Formula  Symmetry  Case  Method  Result  experiment
orthorhombic GaB$_3$N$_3$P  #25  4 GPa  rev-vdW-DF2  lattice constant a 2.800 Å; lattice constant b 6.054 Å; lattice constant c 5.056 Å; density 3.394 g/cm³; mean distance to the nearest neighbour 1.546 Å; shortest distance from P to its first shell of neighbours 1.776 Å  -
trigonal niobium zirconium oxide (NbZr$_2$O$_6$)  #164  +1.2% equibiaxial strain in (0001)  r²SCAN  lattice constant a 3.616 Å; lattice constant c 8.623 Å; density 6.315 g/cm³; mean distance to the nearest neighbour 2.171 Å; shortest distance from Zr to its first shell of neighbours 2.197 Å; longest distance from Zr to its first shell of neighbours 2.211 Å  -
monoclinic SnPbCd$_2$Zn$_4$Te$_8$  #6  -2.4% equibiaxial strain in (010)  r²SCAN  lattice constant a 8.645 Å; lattice constant b 4.531 Å; lattice constant c 13.12 Å; density 5.988 g/cm³; mean distance to the nearest neighbour 2.700 Å; shortest distance from Te to its first shell of neighbours 2.619 Å  -
trigonal In$_3$GaSe$_3$S  #156  -  PBE+D3(BJ)  lattice constant a 3.928 Å; lattice constant c 16.35 Å; density 5.193 g/cm³; mean distance to the nearest neighbour 2.585 Å; shortest distance from S to its first shell of neighbours 2.545 Å; longest distance from S to its first shell of neighbours 2.545 Å  -
TiSnSe4  Cmmm  -  r²SCAN  lattice constant a 8.774 Å; lattice constant b 8.897 Å; lattice constant c 3.868 Å; density 5.306 g/cm³; mean distance to the nearest neighbour 2.574 Å  -
rhombohedral ordered SnSe$_{0.5}$Te$_{0.5}$  #166  -  PBEsol  lattice constant a 4.332 Å; lattice constant c 21.12 Å; density 6.444 g/cm³; mean distance to the nearest neighbour 3.025 Å  -
glaserite-type K$_3$NaSe$_2$O$_8$  -  uniaxial strain ε = +3% along [1-100]  r²SCAN  lattice constant a 5.958 Å; lattice constant c 7.456 Å; density 3.150 g/cm³; mean distance to the nearest neighbour 1.914 Å; shortest distance from Na to its first shell of neighbours 2.345 Å; longest distance from Na to its first shell of neighbours 2.432 Å  unstrained K3NaSe2O8 (P-3m1): a = 5.906, c = 7.552 Å (diffraction)
orthorhombic AlBN$_2$  #35  -  rev-vdW-DF2  lattice constant a 2.783 Å; lattice constant b 6.779 Å; lattice constant c 4.977 Å; density 2.328 g/cm³; mean distance to the nearest neighbour 1.539 Å  -